Simulation summary

formula  symmetry  case  method  remark  theoretical energy gap [eV]  measured
V<sub>4</sub>BiLiO<sub>12</sub>  P-1  at 2.5 GPa  LAK  -  1.84  -
hexagonal CdS  -  -  GW (G0W0 from PBE)  -  1.89  band gap = 2.4 eV (bulk)
Zn<sub>7</sub>HgSe<sub>4</sub>S<sub>4</sub>  Pm  -  PBEsol  -  1.12  -
FeMnSi  P6<sub>3</sub>/mmc  -  PBE  -  0.00  -
TiSiO<sub>4</sub>  P2  -  LDA  -  3.97  -
CdHgSe<sub>2</sub>  P6<sub>3</sub>mc  -  HSE06  -  0.60  -
Hg<sub>3</sub>CdSe<sub>2</sub>Te<sub>2</sub>  Pm  -2.4% biaxial strain in the (001) plane  LDA  -  0.00  -
wurtzite BP  -  at 5 GPa  GFN1-xTB (tight binding)  -  2.58  BP (zinc blende, F-43m) at ambient pressure: band gap = 2.0 eV
Ga2AlBN4  P3m1  at 6 GPa  HSE06@PBE  -  4.62  -
NbTaC  P-3m1  +0.75% biaxial strain in the (11-20) plane  optB86b-vdW  -  0.00  -
Pb<sub>3</sub>SiS  P3m1  at 2 GPa  HSEsol  -  0.00  -
GaNi<sub>4</sub>La  P-6m2  -  PBE  -  0.00  -
WV<sub>4</sub>TaC<sub>6</sub>  P-6  +1.6% biaxial strain in the (0001) plane  r2SCAN  -  0.00  -
Mo<sub>2</sub>W<sub>3</sub>Si<sub>10</sub>  C2/m  +0.5% uniaxial strain along [001]  vdW-DF-C09  -  0.00  -
Al<sub>2</sub>AsSb  R3m  -0.5% biaxial strain in the (0001) plane  HSE06@PBE  -  1.11  -
InGaAl2N4  Cm  +1% biaxial strain in the (001) plane  HSE06@PBE  -  2.89  -
Au<sub>5</sub>K  P6/mmm  -  WC  -  0.00  -
Zn<sub>2</sub>Cd<sub>3</sub>Se<sub>4</sub>Te  Cm  -  HSE06@PBE  -  1.37  -
naquite (FeSi)  -  -0.5% biaxial strain in the (111) plane  HSE06  doubtful: the step to a band edge, which was taken from another method's bands, may not hold here  1.42  unstrained FeSi (cubic, P213): band gap = 0.06 eV (single crystal, electrical resistivity)
RuVIr2Si8  P2/m  at 2.5 GPa  PBE  -  0.00  -
GaAl2PAs2  P3m1  -1.5% uniaxial strain along [0001]  PBEsol+D3  -  1.22  -
GeSiO4  P312  -  LDA  -  4.22  -
Al<sub>2</sub>CuCo  P4/mmm  at 4 GPa  PBEsol  -  0.00  -
TiP<sub>2</sub>S<sub>6</sub>  Fdd2  -  PBEsol  -  1.38  -